First-principles data

Crystal & Space group & System & Method & Result & lab value \\
\hline
orthorhombic PdMn2 & #62 & - & r2SCAN & net magnetization 0.07 μ_B/atom & - \\
monoclinic Pd5Cu4Rb6S12 & #12 & - & HSE06 & calculated minimum direct band gap 1.46 eV & - \\
YFeN2 & Pnma & - & r2SCAN & mass density 5.89 g/cm3; cohesive energy 5.64 eV per atom & - \\
tetragonal RuSr2O6I & #129 & - & r2SCAN & calculated band gap 0.00 eV & - \\
monoclinic TaZr2Co2N5 & #8 & - & r2SCAN & calculated minimum direct band gap 0.62 eV & - \\
triclinic TiGaSc2O6 & #1 & - & r2SCAN+U & formation energy -3.25 eV per atom & - \\
orthorhombic GeTeS & #59 & - & r2SCAN+rVV10 & formation energy -0.11 eV per atom & - \\
orthorhombic CaNaSb & #62 & - & HSE06 & calculated band gap 1.78 eV & - \\
Nb2InSn & Pm & - & r2SCAN & mass density 8.07 g/cm3; signed distance to the hull of all other phases (positive above) 60 meV per atom; cohesive energy 4.75 eV per atom; N(EF) 0.91 per eV per atom & - \\
hexagonal BeWB & #187 & - & r2SCAN & mass density 12.21 g/cm3; signed distance to the hull of all other phases (positive above) 57 meV per atom; cohesive energy 6.27 eV per atom; N(EF) 0.25 per eV per atom & - \\
triclinic TcAs4 & #2 & (1-20) surface plane & r2SCAN & γ_surf 0.88 J/m^2 & - \\
orthorhombic CuCsTe4 & #19 & - & r2SCAN+rVV10 & mass density 5.61 g/cm3; signed distance to the hull of all other phases (positive above) 2 meV per atom; cohesive energy 2.91 eV per atom & - \\
orthorhombic GaAuCaO4 & #19 & - & r2SCAN & formation energy -1.77 eV per atom & - \\
trigonal titanium dioxide (TiO2) & #152 & - & r2SCAN & volume 18.0 A^3/atom & TiO2 (P42/mnm): volume 10.38 Å³/atom (diffraction) \\
monoclinic Ca2C2O6 & #12 & - & r2SCAN & mass density 2.40 g/cm3; signed distance to the hull of all other phases (positive above) 472 meV per atom; cohesive energy 5.60 eV per atom & CaCO3 (R-3c): cohesive energy 2849.3 kJ/mol (298 K, standard enthalpy of atomisation); CaCO3 (calcite (Iceland spar), R-3c): density 2.7 g/cm³ (290 K) \\
Ba3Fe4Zn2As4P2 & I-4m2 & - & r2SCAN & net magnetization 0.00 μ_B/atom & - \\
Ra2BaIrO6 & R-3 & - & r2SCAN & formation energy -2.19 eV per atom & - \\
orthorhombic SnAlInO5 & #55 & - & r2SCAN+rVV10 & net magnetization 0.00 μ_B/atom & - \\
tetragonal cadmium orthosilicate (Cd2SiO4) & #139 & - & the RPA on two polymorphs (on r2SCAN's orbitals) & energy above the other polymorph in the random phase approximation 245 meV per atom & - \\
FeF3 & P2221 & - & r2SCAN+U & largest local moment 4.07 μ_B; saturation magnetisation μ_0M_s 0.00 T; energy gain of the FM state over the most stable alternative spin configuration -99 meV per magnetic atom & FeF3 (R-3c): saturation magnetisation 0.004 T (300 K); FeF3 (pyrochlore, Fd-3m): ordered moment 3.32 μB (for Fe, neutron diffraction) \\
tetragonal MnTiH & #123 & - & r2SCAN & volume 10.6 A^3/atom & - \\
trigonal sodium nickel oxide (NaNiO2) & #152 & - & HSE06 & largest local moment 1.90 μ_B; saturation magnetisation μ_0M_s 0.00 T; energy gain of the FM state over the most stable alternative spin configuration -260 meV per magnetic atom & NaNiO2 (monoclinic Jahn-Teller distorted layered structure, C2/m): ordered moment 1 μB (powder, for Ni, neutron diffraction) \\
orthorhombic Al5Mo3Ti2 & #65 & - & r2SCAN & formation energy -0.29 eV per atom & - \\
tetragonal Ga8Si & #139 & - & r2SCAN & net magnetization 0.00 μ_B/atom & - \\
orthorhombic Al4Ni3Tc7V7B14 & #38 & - & r2SCAN & shear modulus of elasticity 172 GPa; E-modulus 423 GPa & - \\
Y2NiSnSe6 & P21/c & - & r2SCAN+rVV10 & volume 23.0 A^3/atom & - \\
monoclinic HfGeF8 & #14 & - & r2SCAN+rVV10 & formation energy -3.26 eV per atom & - \\
cubic Al3ScO6 & #206 & - & r2SCAN & mass density 3.86 g/cm3; signed distance to the hull of all other phases (positive above) 117 meV per atom; cohesive energy 6.51 eV per atom & - \\
BaCo2C2 & P4/mbm & - & r2SCAN & mass density 5.31 g/cm3; cohesive energy 5.15 eV per atom; N(EF) 0.25 per eV per atom & - \\
trigonal AlMn6Nb2Ti3 & #164 & - & r2SCAN & compression modulus 99 GPa & - \\
orthorhombic TiGaYO5 & #55 & - & r2SCAN & mass density 5.25 g/cm3; cohesive energy 6.39 eV per atom & - \\
orthorhombic Sn3BN5 & #62 & - & r2SCAN & formation energy -0.11 eV per atom & - \\